Calculated properties

Ag2CuInS4 (space group I-4) was studied in r²SCAN, where its volume equals 22 Å³ per atom.
Within r2SCAN+rVV10, CsKPb2Cl6 (space group R3) is found to have a volume of 34 Å³ per atom.
monoclinic Ca3YMn4O12 (space group Pm) was studied in r2SCAN+U, where its volume equals 11 Å³ per atom.
Ni2RhS4 (space group P-1) was studied in r²SCAN, where its volume equals 15 Å³ per atom.
Within r²SCAN, TlPm(SeO4)2 (space group C2/m) is found to have a volume of 19 Å³ per atom.
monoclinic MnPd6Cu2 (space group C2/m) was studied in r²SCAN, where its volume equals 14 Å³ per atom.
Within r²SCAN, orthorhombic NdNiGe3 (space group Cmmm) is found to have a volume of 19 Å³ per atom.
Within r²SCAN, cubic MgNiIrAl (space group F-43m) is found to have a volume of 13 Å³ per atom.
Within r2SCAN+rVV10, monoclinic Sr4PSe2Br (space group P2/m) is found to have a volume of 31 Å³ per atom.
Measurements on TlCu2O2 (Imma) find a volume of 14.99 Å³/atom (diffraction). orthorhombic TlCu2O2 (space group Imma) was studied in r2SCAN+U, where its volume equals 15 Å³ per atom.
orthorhombic AgFeF4 (space group Pmna) was studied in r2SCAN+U, where its volume equals 14 Å³ per atom.
Measurements on BaTb2ZnO5 (Pnma) find a volume of 14.15 Å³/atom (diffraction). Within r²SCAN, orthorhombic BaTb2ZnO5 (space group Pnma) is found to have a volume of 14 Å³ per atom.
Nb2VMn3 (space group P63/mmc) was studied in r²SCAN, where its volume equals 15 Å³ per atom.
Within r²SCAN, ScZr12Zn3 (space group P4/mmm) is found to have a volume of 21 Å³ per atom.
trigonal NaBaNpBr6 (space group P-31c) was studied in r2SCAN+rVV10, where its volume equals 37 Å³ per atom.
Experiment gives SrAgAs (P63/mmc) a volume of 24.55 Å³/atom (diffraction). Within r2SCAN+rVV10, tetragonal SrAgAs (space group I41md) is found to have a volume of 25 Å³ per atom.
Within r²SCAN, trigonal Cs3K(NO3)2 (space group P-3m1) is found to have a volume of 20 Å³ per atom.
rhombohedral Rb2UTaS6 (space group R-3m) was studied in r2SCAN+rVV10, where its volume equals 27 Å³ per atom.
trigonal YAgAu2Ga2 (space group P-3m1) was studied in r²SCAN, where its volume equals 19 Å³ per atom.
Within r²SCAN, orthorhombic WNi5Ir6 (space group Immm) is found to have a volume of 13 Å³ per atom.
hexagonal Hf6MoSb2 (space group P-62m) was studied in r²SCAN, where its volume equals 21 Å³ per atom.
Within r2SCAN+rVV10, monoclinic Hg2Cr2TaSe6 (space group C2/m) is found to have a volume of 24 Å³ per atom.
As measured, Rb3Sb2Br9 (P-3m1) has a volume of 37.89 Å³/atom (diffraction). Within r2SCAN+rVV10, trigonal Rb3Sb2Br9 (space group P-3m1) is found to have a volume of 36 Å³ per atom.
monoclinic In3VCl6 (space group P21/c) was studied in r2SCAN+U+rVV10, where its volume equals 26 Å³ per atom.